Q: What does HSE06@PBE give for tetragonal HfSe2 [I-42d, tetragonal]?
A: The theoretical direct gap Eg,dir is 3.213 eV.
Experiment gives HfSe2 (1T, P-3m1) a smallest direct gap of 2.02 eV (reflectivity).

Task: estimate the GGA-PBEsol result for monoclinic GaB3P4 [Cm, monoclinic] (remark: doubtful: the gap is so narrow that the bands may be inverted).
Answer: hole effective mass mh* harmonically averaged over directions 0.271 m₀

Task: estimate the GFN1-xTB (tight binding) result for tetragonal Ag4FCl3 [P4/mmm, tetragonal] (+0.5% (110) biaxial strain).
Answer: volume per atom 20.3 Å³/atom

Task: estimate the GGA-PBE result for WMoN2 [P3m1] (+3% biaxial strain in the (10-10) plane, other dimensions held) (remark: doubtful: the k-mesh, or the interpolation on it, may be too coarse).
Answer: avg. Fermi velocity vF 3.241 10⁵ m/s

Q: What does TPSS give for orthorhombic ZrHf3N4 [Imm2, orthorhombic] (ε_[010] = +2%, uniaxial)?
A: The DOS within ~0.2 eV of EF is 0.268 states/eV per atom.

Q: What does revPBE give for a two-dimensional crystal of W3S4Se2 (remark: doubtful)?
A: The VBM depth below vacuum is 5.12 eV.

Q: What does revTPSS give for Ca [P63/mmc]?
A: The DOS within ~0.2 eV of EF is 1.284 states/eV per atom and the avg. Fermi velocity vF is 3.152 10⁵ m/s.

Task: estimate the PW91 result for tetragonal Mn2CsP2 [I4/mmm, tetragonal].
Answer: DOS within ~0.2 eV of EF 0.715 states/eV per atom, spin polarisation in the vicinity of the Fermi level -68.97 % and largest atomic spin magnetic moment 1.779 μ_B
Experimentally, Mn2CsP2 (I4/mmm) has an ordered moment of 2.94 μB (for Mn, at 3.5 K, by neutron diffraction, on a powder).

Q: What does GW (G0W0 from PBE) give for wurtzite MgTe?
A: The theoretical band gap Eg is 3.53 eV.
In the lab, MgTe (P63mc) shows a band gap of 3.49 eV (β, wurtzite, direct).

Q: What does PW91 give for tetragonal Ge2SSe [P4/mmm, tetragonal]?
A: The elastic stiffness coefficient c44 is 25.07 GPa.

Task: estimate the optB88-vdW result for monoclinic GaIr4Ta2Sr2 [C2/m, monoclinic].
Answer: formation energy per atom -0.50 eV atom⁻¹

Task: estimate the MACE-MPA-0 (machine-learned potential) result for rhombohedral SnMgCSe [R3m, rhombohedral] (-2.4% strain along [11-20], no Poisson relaxation).
Answer: E_strain 4.291 meV per atom and uniaxial stress (tension positive) -2.761 GPa

Q: What does PET-MAD-S 1.6 (machine-learned potential) give for 21R-SiC?
A: The formation energy per atom is -0.34 eV atom⁻¹.
As measured, SiC (phase not stated) has a formation enthalpy of -65.3 kJ/mol, or -0.338 eV/atom (298 K).

Task: estimate the PBE+D3(BJ) result for monoclinic Al3B5As8 [Pm, monoclinic].
Answer: DOS within ~0.4 eV of EF 0.239 states/eV per atom

Q: What does GGA-PBE give for wurtzite AlP [P63mc] (+2% biaxial strain in the (0001) plane)?
A: The theoretical band gap Eg is 1.78 eV.
As measured, unstrained AlP (phase not stated) has a band gap of 2.5 eV (rounded value).

Task: estimate the r²SCAN result for orthorhombic WVTaN3 [Amm2, orthorhombic] (ε_[001] = -2.4%, uniaxial).
Answer: longest Ta bond length in the first coordination shell 2.193 Å and average transverse strain 0.530 %

Q: What does GGA-PBEsol give for monoclinic Ti3WSi4 [Pm, monoclinic] (ε_[100] = -0.5%, uniaxial)?
A: The theoretical band gap Eg is 0.00 eV.

Q: What does revPBE give for tetragonal TiZrSr2O6 [P4/mmm, tetragonal] (P4/mmm-ordered, unlike-pair fraction 67%) (remark: doubtful: it includes the strain energy of another functional's geometry)?
A: The relative energy E_rel (reference: Fm-3m ordering) is 12.48 meV per atom.

Task: estimate the LDA result for ReWS2Se2 [P3m1] (at 1.5 GPa).
Answer: DOS within ~0.2 eV of EF 0.441 states/eV per atom

Task: estimate the GGA-PBE result for tetragonal Hf2CaBaO6 [P4/mmm, tetragonal].
Answer: formation energy per atom -3.38 eV atom⁻¹

Q: What does r²SCAN give for orthorhombic CdSiO3 [Imm2, orthorhombic]?
A: The conduction-band effective mass is 0.31 m₀.

Task: estimate the rev-vdW-DF2 result for SnSi3C4 [Pmm2].
Answer: volume per atom 14.9 Å³/atom

Task: estimate the r²SCAN result for orthorhombic La2O3 [Pbcn, orthorhombic] (remark: doubtful).
Answer: hole effective mass mh* harmonically averaged over directions 1.873 m₀

Task: estimate the PET-OMAD-S (machine-learned potential) result for TiSi5N8 [F-43m].
Answer: bulk modulus K 273 GPa

Task: estimate the r2SCAN+D3(BJ) result for trigonal SnAl2CdO6 [P-3m1, trigonal] (-0.75% (0001) biaxial strain).
Answer: unit-cell edge length a 3.130 Å, cell parameter along the c axis 13.62 Å, density 5.476 g cm⁻³, avg. NN distance rNN 1.900 Å, smallest first-neighbour distance of aluminum 1.693 Å and longest Al bond length in the first coordination shell 1.875 Å

Task: estimate the PET-OMat-S (machine-learned potential) result for Na2ZnBr4 [Pnma] (-0.75% biaxial strain in the (001) plane).
Answer: E_strain 0.237 meV per atom and average of the two in-plane principal stresses (tension taken as positive) -0.164 GPa

Q: What does PBE+D3(BJ) give for W2MoReS8 [P3m1] (+2.4% uniaxial strain along [11-20])?
A: The DOS within ~0.4 eV of EF is 0.256 states/eV per atom, the E_strain is 5.124 meV per atom and the uniaxial stress (tension positive) is 3.712 GPa.

Q: What does LDA give for ScNbTe4 [P-6m2]?
A: The volume per atom is 26.5 Å³/atom.

Q: What does PET-OMat-S (machine-learned potential) give for β1-Ni3Si ((001)-plane biaxial strain: +2%, cell clamped out of plane)?
A: The E_strain is 12.95 meV per atom and the average of the two in-plane principal stresses (tension taken as positive) is 9.110 GPa.

Q: What does r2SCAN+D4 give for demicheleite-(Cl) (BiSCl) [Pnma] (+1.5% biaxial strain in the (001) plane)?
A: The theoretical band gap Eg is 2.04 eV.
In the lab, unstrained BiSCl (SbSI type, Pnma) shows a band gap of 1.89 eV.

Task: estimate the r²SCAN result for monoclinic Zr3Ge3N8 [C2, monoclinic] (+0.5% (100) biaxial strain).
Answer: longest Zr bond length in the first coordination shell 2.190 Å and strain perpendicular to the (100) plane -0.727 %

Q: What does r²SCAN give for rock-salt SnTe [Fm-3m, cubic] (at 1.5 GPa)?
A: The volume per atom is 31.1 Å³/atom.
Measurements on SnTe (Fm-3m) at ambient pressure find a volume of 31.45 Å³/atom (diffraction).